First-principles data

Within MACE-MPA-0 (machine-learned potential), TmFe4Si2 in P4_2/mnm is found to have a V/N of 13.4 Å³ per atom.

Within PET-OMat-S (machine-learned potential), a neutral Se$_{\mathrm{i}}$ center in SrCuMnSe$_3$ in Cmcm, No. 63 (36-atom supercell, elemental reference states) is found to have a formation energy E$_f$ of 1.08 eV.

A neutral V$_{\mathrm{Pd}}$ center in HfPd$_2$P$_2$ in P$\bar{3}$m1, No. 164 (30-atom simulation cell) was studied in MVS, where its density of states N(E) averaged over approximately E$_F$ ± 0.4 eV equals 0.556 states/eV per atom.

A (10$\bar{1}$0) slab of FeNi$_2$ in P$\bar{6}$2m, No. 189 (t$_{film}$ = 17.6 Å) was studied in MS-PBEl, where its density of states N(E) averaged over approximately E$_F$ ± 0.2 eV equals 0.888 states/eV per atom, its spin polarisation in the vicinity of the Fermi level equals -64.44 % and its largest single-site spin moment (m$_{max}$) equals 3.033 Bohr magnetons.

Ni$_6$SnGeSe$_8$ in Imm2, No. 44 was studied in PET-OMat-S (machine-learned potential), where its arithmetic mean of the Voigt and Reuss shear moduli equals 11.32 GPa, its modulus of elasticity (Hill average) equals 32.18 GPa, its ω$_{max}$(Γ) of the simulation cell equals 237.1 cm^-1, its mixing energy relative to Ni$_3$GeSe$_4$ and Ni$_3$SnSe$_4$ in the Amm2 structure equals 1.440 meV/atom, its VRH Poisson's ratio equals 0.421 and its polycrystalline longitudinal sound velocity equals 3.787 km/s.

A neutral Ti vacancy (16-fold site) in Ti6Al7 in R-3m (52-atom cell) was studied in r2SCAN, where its density of states N(E) averaged over approximately E$_F$ ± 0.4 eV equals 0.596 states/eV per atom.

A (10$\bar{1}$0) slab of Sc$_3$RhGa$_3$Si$_2$ in P$\bar{6}$2m, No. 189 (t$_{film}$ = 5.7 Å) was studied in PBEsol+DMFT, where its max. long-lived d moment (PM state) equals 0.040 Bohr magnetons, its largest instantaneous d-shell magnetic moment equals 1.189 Bohr magnetons and its quasiparticle mass enhancement equals 1.013.

Within BEEF-vdW, TlAsSe3 in P2_1 is found to have a calculated minimum direct energy gap of 0.978 eV.

As measured, La2W2O9 (P-1) has a = 7.249, b = 7.288, c = 7.043 Å (neutron powder diffraction, on the paper's own axes). triclinic La$_2$W$_2$O$_9$ was studied in HSE06, where its unit-cell edge length a equals 7.019 Å, its lattice constant b equals 7.366 Å and its c-axis lattice parameter equals 7.291 Å.

Within r²SCAN+rVV10, a C$_{\mathrm{Se}}$ center (next to 1 Ti and 2 Zr) in ZrTiSe$_4$ in P2/m, No. 10 (sublattice concentration 1/16) is found to have a density of states N(E) averaged over approximately E$_F$ ± 0.4 eV of 0.318 states/eV per atom.

A W$_{\mathrm{Nb}}$ center in ZrNbMn$_2$ in Fm$\bar{3}$m, No. 225 (sublattice concentration 1/8) was studied in PBEsol, where its density of states N(E) averaged over approximately E$_F$ ± 0.4 eV equals 0.815 states/eV per atom, its spin polarisation in the vicinity of the Fermi level equals -13.64 % and its largest single-site spin moment (m$_{max}$) equals 0.238 Bohr magnetons.

Within PBEsol, the (110) surface of NbPdGa in I4mm (10.2 Å film) is found to have a surface energy of 1.95 J m-2.

V$_2$CS$_2$ in P$\bar{3}$m1, No. 164 was studied in rVV10, where its lowest ω$_{opt}$(Γ) (< 0 if imaginary) equals 160.7 cm^-1.

Within OFR2, Cd substituting for In in AgInSe2 in R-3m (1 in 7) is found to have a density of states N(E) averaged over approximately E$_F$ ± 0.4 eV of 0.380 states/eV per atom.

A neutral Mg-on-Pd antisite (site 1 of 5) in MgVPd14 in P4/mmm (32-atom cell) was studied in PBEsol, where its mean outward displacement of first-shell atoms from the defect site equals 0.000 Å and its maximum host-atom displacement equals 0.011 Å.

A (110) slab of RbAlS$_2$ in Ama2, No. 40 (t$_{film}$ = 13.1 Å) was studied in r²SCAN+SOC (remark: doubtful: it includes the strain energy of another functional's geometry), where its surface energy equals 0.58 J m-2.